| Crystal | Symmetry | Functional | Remark | Total (electronic + ionic) dielectric constant | expt. |
|---|---|---|---|---|---|
| orthorhombic copper germanate | - | RPBE | it relaxed far from the starting structure | 6 | - |
| olivine lithium iron phosphate | - | PBE0 | - | 9 | - |
| cobalt niobate | Pbcn | HSEsol | - | 23 | static permittivity 20.5 (ceramic, at microwave frequency) |
| K2CrO4 | Pnma | HSE06+D3 | - | 7 | static permittivity 7.3 (298 K, at 60 MHz) |
| scheelite-type calcium tungstate | - | PBE0 | - | 10 | static permittivity 10 (ceramic, microwave frequency, sintered 1150 C) |
| orthorhombic perovskite terbium orthoferrite | - | PBEsol+U | on the crystal relaxed again in that, with a U of 3.5 eV on Fe | 27 | static permittivity 22.6 (orthorhombic perovskite, single crystal, along b, 300 K, infrared reflectivity fit) |
| tetragonal barium molybdate | - | r²SCAN | - | 9 | static permittivity 9.3 (ceramic, microwave frequency) |
| monoclinic aluminum molybdate | - | GGA-PBE | - | 7 | - |
| chalcopyrite ZnGeP2 | I-42d | r2SCAN+D4 | - | 12 | static permittivity 11.48 (chalcopyrite) |
| Ag2MoO4 | Fd-3m | HSE | - | 12 | static permittivity 8.08 (ceramic, microwave frequency, sintered at 450 °C) |
| wolframite-type magnesium molybdate | - | HSE06+D3 | - | 14 | MgMoO4 (C2/m): static permittivity 7.07 (ceramic, at microwave frequency) |
| KTP-type potassium titanyl arsenate | - | r2SCAN+rVV10 | - | 19 | static permittivity 18 |
| scheelite-type barium tungstate | - | PBE+D3 | - | 9 | static permittivity 8.1 (scheelite, ceramic, at microwave frequency) |
| 2H-molybdenum diselenide | P63/mmc | GGA-PBEsol | - | 14 | static permittivity 17.8 (2H, in the basal plane, infrared reflectivity) |
| Ba3V4O13 | C2/c | BLYP | it relaxed far from the starting structure | 11 | static permittivity 9.6 (polycrystal, microwave dielectric measurement) |
| trirutile-type nickel tantalate | - | r2SCAN+U, with HSE06's ε∞ | - | 30 | static permittivity 25 (ceramic, at microwave frequencies) |
| orthorhombic terbium manganite | - | r2SCAN, with HSE06's ε∞ | - | 17 | static permittivity 19.85 (single crystal, along c, 5 K, infrared reflectivity) |
| rock-salt sodium bromide | Fm-3m | revPBE+D3 | - | 6 | static permittivity 6.4 |
| barium nickel fluoride | Cmc21 | r2SCAN, with HSE06's ε∞ | - | 10 | - |
| Ba2ZnWO6 | Fm-3m | r2SCAN+D3 | - | 30 | static permittivity 29.1 (ceramic, at 6.8 GHz, sintered at 1330 C) |
| langasite-type STGS | - | PBE+D3 | - | 15 | static permittivity 11.8 (langasite type, single crystal, along a, 298 K) |
| Na3AlF6 | P21/c | GGA-PBE | - | 7 | static permittivity 8.1 (cryolite) |
| NaClO3 | P213 | r2SCAN0 | - | 5 | static permittivity 5.28 |
| lithium iodate | P63 | r²SCAN | - | 7 | static permittivity 6.6 (for longitudinal-wave transducer element) |